Calculated properties

When Y$_8$CSe$_3$S$_4$ (R-3m) is calculated with DFT-r2SCAN, the a is 7.932 Å and the c-axis lattice parameter is 19.17 Å. We ran r2SCAN+SOC on a hafnium dopant on a gallium site (4-fold site) in Ca$_2$Ga$_2$O$_5$ (Ima2) (1/8 substitution) (remark: doubtful: it includes the strain energy of another functional's geometry) and found that its substitution energy E$_{sub}$ is -1.3 eV. We ran DFT-HSE06 on a (110)-oriented surface of Ti$_2$Ga$_3$ (P4/m) (4.4 Å thick layer) and found that its calculated bandgap is 0.0 eV. We ran DFT-r2SCAN on a mercury dopant on an indium site in D019 Ti$_3$In (P6$_3$/mmc) (1/6 substitution) and found that its a is 5.883 Å, its c-axis lattice parameter is 4.782 Å, its ⟨d$_{NN}$⟩ (dopant site, 12-fold coordination) is 2.942 Å and its relative change in volume per atom is -0.345 %. When a (010)-oriented surface of Cu$_3$O$_2$F$_2$ (P2$_1$/c) (9.0 Å thick layer) is calculated with DFT-PBEsol (remark: doubtful: the cell isn't fully relaxed), the density of states within about 0.2 eV of the Fermi energy is 0.347 states/eV per atom, the spin polarization P close to the Fermi level is -57.36 % and the largest on-site spin moment is 0.492 μB. We ran DFT-PBEsol on Zr6RuTeSe (P-6) and found that its polycrystalline longitudinal elastic wave velocity v$_l$ is 5.134 km s⁻¹, its transverse wave speed c$_T$ in a polycrystalline solid is 2.726 km s⁻¹ and its elastic-constant Debye temperature T$_D$ is 333.5 K. We ran PET-OMat-S (machine-learned potential) on a tin dopant on a platinum site in 1T-platinum diselenide (1/9 substitution) (remark: doubtful: it includes the strain energy of another functional's geometry) and found that its substitution energy E$_{sub}$ is 0.3 eV. We ran r2SCAN+D3(BJ) on a (11-20)-oriented surface of RbScHgBr$_6$ (P312) (14.1 Å thick layer) and found that its CBM depth below vacuum is 4.6 eV. When SrMg$_2$Rh$_2$ (I4/mmm) is calculated with DFT-PBEsol, the formation energy is -0.2 eV/atom. When ZnHg$_3$Te$_4$ (P-43m) is calculated with DFT-PBEsol, the volume per atom is 33 Å3/atom. When a neutral nitrogen interstitial defect in Au$_2$AgZn (P4/mmm) (relative to the pure elements, supercell of 32 atoms) is calculated with DFT-PBEsol, the E$_{form}$ is 2.8 eV. When Zn substituting for Pd (next to 2 Mg, 4 Mn and 6 Pd) in MgMn2Pd5 (C2/m) (1 in 20) is calculated with DFT-r2SCAN, the density of states within about 0.4 eV of the Fermi energy is 0.359 states/eV per atom, the spin polarization P close to the Fermi level is 0.93 %, the net μ$_{spin}$ per cell is 0.206 μB and the largest on-site spin moment is 4.206 μB. We ran r2SCAN+SOC on a (10-10)-oriented surface of Au$_3$Cu (P6$_3$/mmc) (9.7 Å thick layer) (remark: doubtful) and found that its density of states within about 0.2 eV of the Fermi energy is 0.309 states/eV per atom. When a (110)-oriented surface of Pb$_5$S$_3$Se$_2$ (I4/mmm) (6.0 Å thick layer) is calculated with DFT-PBEsol, the E$_{surf}$ is 0.2 J/m^2. When a neutral carbon interstitial defect in Ti$_4$Nb$_3$N$_7$ (C2/m) (relative to the pure elements, supercell of 42 atoms) is calculated with DFT-PBEsol, the E$_{form}$ is 5.1 eV. When a neutral vacant zirconium site in a sheet of Zr$_2$TaSe$_6$ (36-atom supercell) is calculated with DFT-PBEsol, the density of states within about 0.4 eV of the Fermi energy is 0.212 states/eV per atom. When the (100) surface of LaRh4In6 (I-42m) (10.3 Å film) is calculated with DFT-HSE06, the work function Φ is 4.1 eV. When Cu$_7$Al (R-3m) is calculated with EAM (force field), the volume per atom is 12 Å3/atom. We ran r2SCAN+D3(BJ) on Cd substituting for V in V2Cl3Br3 (P-62m) (1 in 6) and found that its substitution energy E$_{sub}$ is 2.0 eV. We ran DFT-PBEsol on an iodine dopant on a bromine site (next to 2 Th) in a sheet of SrThBr$_6$ (1/24 substitution) and found that its valence band maximum below the vacuum level is 6.4 eV. We ran DD-r2SCANH on a neutral K vacancy in KAgF4 (I4/mcm) (24-atom cell) (remark: doubtful) and found that its calculated largest eigenvalue gap in the neighborhood of the Fermi level is 2.515 eV. We ran r2SCAN+rVV10 on a neutral oxygen interstitial defect in SnGe$_6$STe$_6$ (Cm) (relative to the pure elements, supercell of 42 atoms) and found that its E$_{form}$ is -0.7 eV. We ran DFT-HSE06 on a fluorine dopant on an oxygen site (next to 1 Ti) in Ba$_3$ZrTi$_2$O$_9$ (Amm2) (1/18 substitution) (remark: doubtful: it includes the strain energy of another functional's geometry) and found that its substitution energy E$_{sub}$ is 0.0 eV. Experiment gives bulk Ti2In5 (P4/mbm) a band gap of 0 eV (metallic, no gap). When a (100)-oriented surface of Ti$_2$In$_5$ (P4/mbm) (5.0 Å thick layer) is calculated with HSEsol, the calculated bandgap is 0.0 eV.